CS2O3F2 (P3121), (10-13) surface by r²SCAN+D4 (remark: perhaps lowered by a distortion) => specific surface energy 0.20 J/m²
CrNiSi (Pnma) by DFT-r2SCAN => theoretical density 6.25 g/cm3, energy relative to the most stable decomposition products -62 meV atom⁻¹, cohesive energy 4.69 eV per atom, DOS at the Fermi level 0.45 per eV per atom
Na2WO4 (Fd-3m) by the RPA on the bulk modulus (on PBEsol's orbitals) => B_0 (RPA) 59 GPa
Gd2SCl4 (C2/c) by r²SCAN+rVV10 => computed bandgap energy 3.11 eV
InVO4-III by r²SCAN+rVV10 => bulk modulus B_0 88 GPa; vs expt.: bulk modulus 69 GPa (CrVO4-type)
Th2NiC2 (I4/mmm) by DFT-r2SCAN => theoretical density 10.39 g/cm3, energy relative to the most stable decomposition products -56 meV atom⁻¹, cohesive energy 6.82 eV per atom, DOS at the Fermi level 0.26 per eV per atom
NaAg4F5 (I4/m) by DFT-HSE06 => computed minimum direct band gap 1.79 eV
Zn2PI (I-42d) by the RPA on a second structure type (on r²SCAN's orbitals) => RPA total energy of the α-NaFeO2-type polymorph relative to this structure 266 meV atom⁻¹, absolute value of the energy difference ΔE with respect to the α-NaFeO2 structure type in the random-phase approximation 266 meV atom⁻¹
ordered BeSe0.5S0.5 (P-4m2) by derived from diffusion Monte Carlo on cohesion (with LDA's fixed nodes) and from the RPA on formation and cohesion (on r²SCAN's orbitals) => RPA underestimate of E_coh 0.13 eV per atom
Nb8Mn (C2/m) by DFT-r2SCAN => modulus of elasticity in shear 39 GPa, elastic modulus (E) 108 GPa
Y4AuGa12 (Im-3m) by DFT-r2SCAN => magnetization M 0.00 Bohr magnetons per atom
CuCrS2 (R3m) by DFT-r2SCAN => average potential for lithium uptake down to 0.05 V 1.33 V, specific capacity for lithium down to 0.05 V 671 mAh/g, volume change on Li uptake down to 0.05 V 91 %
ordered ZnSe0.8S0.2 (I-4) by DFT-HSE06 => elastic modulus (E) 78.4 GPa, modulus of elasticity in shear 30 GPa, modulus of volume elasticity 65 GPa
CsCl-type RuAl by DFT-r2SCAN => computed bandgap energy 0.00 eV; vs expt.: band gap 0 eV (metallic, no gap)
TlCr3S5 (C2/m), (40-3) surface by DFT-r2SCAN (remark: may be polar) => specific surface energy 0.61 J/m²
Ca2BiInO6 (R3) by AFQMC on cohesion (against r²SCAN) => AFQMC correction to E_coh -0.07 eV per atom
W2Fe3Si (P63/mmc) by DFT-r2SCAN => maximum local magnetic moment 2.44 Bohr magnetons, volume magnetization μ_0M 1.13 T, absolute value of the spin polarization at E_F 10 %, energy advantage of parallel spin alignment over the best alternative arrangement 16 meV per magnetic atom
gudmundite (FeSbS), (010) facet, without spin polarization by DFT-r2SCAN => specific surface energy 1.02 J/m²
LaNiIO6 (P312) by DFT-r2SCAN => modulus of elasticity in shear 52 GPa, elastic modulus (E) 138 GPa
Ca(SH)2 (P-3m1) by DFT-HSE06 => computed minimum direct band gap 5.06 eV
Ir2Pb3 (R-3c) by DFT-r2SCAN => magnetization M 0.00 Bohr magnetons per atom
Ni2SiP (Pmc21) by the RPA on formation and cohesion (on r²SCAN's orbitals) => ΔE_f^RPA -0.33 eV per atom, E_coh (RPA) 4.41 eV per atom
BaCo2(AsO4)2 (R-3) by DFT-r2SCAN (remark: the magnetic order is undecided) => magnetization M 0.46 Bohr magnetons per atom
NiPdSn2 (P-3m1), double counting: fixed, bands: r2scan, kelvin: 600 by r²SCAN+DMFT at 600 K with a fixed double counting, paramagnetic => DMFT bandgap E_g in the PM phase 0.0 eV, DMFT mass enhancement 1/Z 1.13, DMFT Sommerfeld coefficient per mole of formula units 5.6 mJ/(mol K²), largest PM-state long-lived site magnetic moment along one axis calculated with DMFT 0.07 Bohr magnetons, largest single-axis instantaneous local moment from dynamical mean-field theory 0.97 Bohr magnetons
Mg2Si5N8 (Cc), (001) surface by r²SCAN+rVV10 (remark: may be polar) => specific surface energy 2.67 J/m²
MnF3 (C2/c) by r²SCAN+U => bulk modulus B_0 26 GPa
TiCoNi2 (Amm2) by DFT-r2SCAN => modulus of elasticity in shear 99 GPa, elastic modulus (E) 254 GPa
Bi2O2S(010) surface (Pnnm) by r²SCAN+rVV10 (remark: may be polar) => specific surface energy 1.55 J/m²
Ti4SiC2 (Cmcm) by DFT-r2SCAN => r2SCAN logarithmically averaged phonon energy ħω_log 34.4 meV, λ_ep⟨(ħω)²⟩ with the r²SCAN functional 584 meV²
ordered TiIn0.8Al0.2 (P4/mmm) by DFT-PBEsol => V/N 17.9 Å³ per atom
MgNi4As2 (P42/mnm) by PBEsol+DMFT at 600 K with a fixed double counting, paramagnetic => DMFT bandgap E_g in the PM phase 0.0 eV, DMFT mass enhancement 1/Z 1.38, DMFT Sommerfeld coefficient per mole of formula units 12.9 mJ/(mol K²), largest single-axis instantaneous local moment from dynamical mean-field theory 0.99 Bohr magnetons, largest PM-state long-lived site magnetic moment along one axis calculated with DMFT 0.07 Bohr magnetons
CaPrNi2O6 (P21/m) by DFT-r2SCAN => V/N 10.6 Å³ per atom